Calculated properties

| Compound | Symmetry | Method | ε$_{s}$ | measured |
|---|---|---|---|---|
| La$_{2}$O$_{2}$Te | I4/mmm, tetragonal | DFT-r2SCAN | 21.5 | - |
| Hf$_{2}$B$_{2}$O$_{7}$ | Pnma, orthorhombic | DFT-r2SCAN | 14.0 | - |
| Sr$_{2}$BiScO$_{6}$ | P2$_{1}$/c, monoclinic | DFT-r2SCAN | 20.7 | - |
| Sb2Si2O7 | P-1 | DFT-r2SCAN | 8.5 | - |
| SrGe4O9 | P321 | DFT-HSE06 | 13.2 | - |
| NdSm$_{2}$Ta$_{3}$O$_{12}$ | P2$_{1}$/c, monoclinic | DFT-r2SCAN | 36.3 | - |
| Sr$_{2}$ZrGeO$_{6}$ | R$\bar{3}$, rhombohedral | DFT-r2SCAN | 24.9 | - |
| Lu$_{2}$MgGeO$_{6}$ | P2$_{1}$/c, monoclinic | DFT-HSE06 | 16.2 | - |
| CeTh$_{7}$O$_{16}$ | Fmmm, orthorhombic | DFT-r2SCAN | 22.0 | - |
| Tb$_{2}$GaAlO$_{6}$ | P2$_{1}$/c, monoclinic | DFT-HSE06 | 17.4 | - |
| CaLaNiTaO$_{6}$ | Pc, monoclinic | r²SCAN+U, with HSE06's ε∞ | 22.3 | - |
| MgZnNiO$_{3}$ | P3m1, trigonal | DFT-HSE06 | 14.5 | - |
| Sc$_{2}$O$_{3}$ | R$\bar{3}$c, rhombohedral | DFT-HSE06 | 17.8 | Sc2O3 (Ia-3): static permittivity 14 |
| CaNdNiTaO$_{6}$ | P$\bar{1}$, triclinic | r²SCAN+U, with HSE06's ε∞ | 19.7 | - |
| M'-type YTaO$_{4}$ | - | DFT-HSE06 | 16.2 | - |
| La$_{2}$CoHfO$_{6}$ | P2$_{1}$/c, monoclinic | r²SCAN+U, with HSE06's ε∞ | 25.4 | - |
| MgAl2O4 | Cmcm | DFT-HSE06 | 14.3 | MgAl2O4 (spinel, Fd-3m): static permittivity 8.4 |
| Gd$_{2}$MgHfO$_{6}$ | P2$_{1}$/m, monoclinic | r²SCAN, with HSE06's ε∞ | 23.0 | - |
| Sc$_{2}$TiO$_{5}$ | Cmc2$_{1}$, orthorhombic | DFT-r2SCAN | 18.6 | - |
| BeSiN$_{2}$ | Pna2$_{1}$, orthorhombic | DFT-HSE06 | 8.2 | - |
| Ca$_{3}$MoO$_{6}$ | R3, rhombohedral | r²SCAN+U | 16.9 | - |
| Sc$_{2}$WO$_{6}$ | P2/c, monoclinic | DFT-r2SCAN | 28.8 | - |